crystal	symmetry	system	method	result	measured
B2 IrAl	#221	(001) in-plane biaxial strain of -0.5%	optB86b-vdW	atomic volume 14 Å³/atom	-
Li₃As	#194	under uniaxial strain of +1% in the [0001] direction	PBEsol+D3(BJ)	total energy per atom referenced to zero strain 0.369 meV per atom; tension-positive uniaxial stress 1.085 GPa	-
delafossite AgInO₂	#166	(0001) in-plane biaxial strain of -1%	PBEsol	shear modulus (VRH average) 31.45 GPa; VRH Young's modulus 87.37 GPa; C11 181.1 GPa; C12 80.09 GPa; C13 94.14 GPa	-
ZrPd₂Si₂	#139	-	PET-OMAD-S (machine-learned potential)	B0 167 GPa	-
BaAlGeH	#156	-	PET-OMAD-S (machine-learned potential)	atomic volume 21 Å³/atom	volume = 21.32 Å³/atom (300 K, diffraction)
hexagonal NbB₂	-	at 6 GPa	PBEsol	density of states within about 0.2 eV of the Fermi energy 0.327 states/eV per atom; mean magnitude of the group velocity on the Fermi surface 8.457 10⁵ m/s; shear modulus (VRH average) 232.9 GPa; VRH Young's modulus 564.6 GPa; C11 657.6 GPa; C12 137.0 GPa	NbB2 (P6/mmm) at ambient pressure: Young's modulus = 630 GPa
antiperovskite MgCNi₃	-	-	PBE	density of states within about 0.2 eV of the Fermi energy 0.895 states/eV per atom	-
AlCu	#166	lattice fixed to that of PtCu	PBEsol	ρλ figure of merit for basal-plane transport 7.537 10⁻¹⁶ Ω m²; ρ0λ along c 9.753 10⁻¹⁶ Ω m²	-